Na3VTe4 (P-43m), on the lattice of Ag3VTe4 by TASK -> mean electron effective mass 1.88 m_e
PbCd3SeTe3 (Pmm2), biaxial ε∥ = +0.5%, (001) plane by HLE17 -> mean electron effective mass 0.48 m_e
La4Pd3Rh (P-1), P1-ordered, unlike-pair fraction 50% by GGA-PBEsol -> density of states within about 0.4 eV of the Fermi level 0.693 states/eV per atom, energy relative to the Cm order -2.553 meV/atom
Pb5GeO8 (P-1) by r2SCAN+rVV10 -> volume 15.9 Å³/atom
NbPd2Al (P4/mmm) by rSCAN -> density of states within about 0.2 eV of the Fermi level 0.586 states/eV per atom, mean Fermi velocity 4.950 10⁵ m/s
ordered Ba2.5Sr0.5LaIn4 (I4/mmm), biaxial ε∥ = +1%, (100) plane by HSE -> density of states within about 0.4 eV of the Fermi level 0.542 states/eV per atom, energy relative to the unstrained cell 1.623 meV/atom, mean in-plane stress, positive in tension 0.704 GPa
strontium metatantalate (SrTa2O6) (P-31m), biaxial ε∥ = +2.4%, (10-10) plane by MACE-MPA-0+D3(BJ) (machine-learned potential) -> volume 15.0 Å³/atom; vs measured: unstrained SrTa2O6 (Pnma): volume = 13.12 Å³/atom (diffraction)
K3In2Br5 (I4/mmm), biaxial ε∥ = -1.2%, (100) plane by HSE -> computed smallest direct gap 2.321 eV
Pb4SnSe2Te3 (Imm2), biaxial ε∥ = +3%, (010) plane by GGA-PBEsol -> hole mass (harmonic mean over directions) 0.126 m_e, energy relative to the unstrained cell 19.04 meV/atom, mean in-plane stress, positive in tension 2.725 GPa
ordered LaTiHf0.5Zr0.5Pt2 (C222) by GGA-PBEsol -> bulk modulus 129 GPa
potassium acid fluoride (KHF2) (P63/mmc), lattice fixed to that of TlHF2 by TASK -> mean electron effective mass 0.73 m_e
CoZnAl2 (Cmcm) by LDA (remark: doubtful: it includes the strain energy of another functional's geometry) -> formation energy -0.27 eV/atom
Ta3HfO8 (P2/c) by MACE-MPA-0 (machine-learned potential) -> formation energy -2.81 eV/atom
Sc2FeAl4Sn2 (I4/mmm) by MACE-MPA-0 (machine-learned potential) -> elastic constant C44 21.76 GPa, Poisson's ratio (Hill average) 0.298, longitudinal speed of sound in a polycrystal 5.377 km/s, transverse speed of sound in a polycrystal 2.886 km/s, elastic Debye temperature 360.7 K
ZrPt2Si2 (I4/mmm) by LDA (remark: without LO-TO splitting) -> highest zone-center phonon frequency 567 cm-1
Mn2CuGaN (P4/mmm) by PET-OMat-S (machine-learned potential) (remark: not the ground state) -> volume 11.4 Å³/atom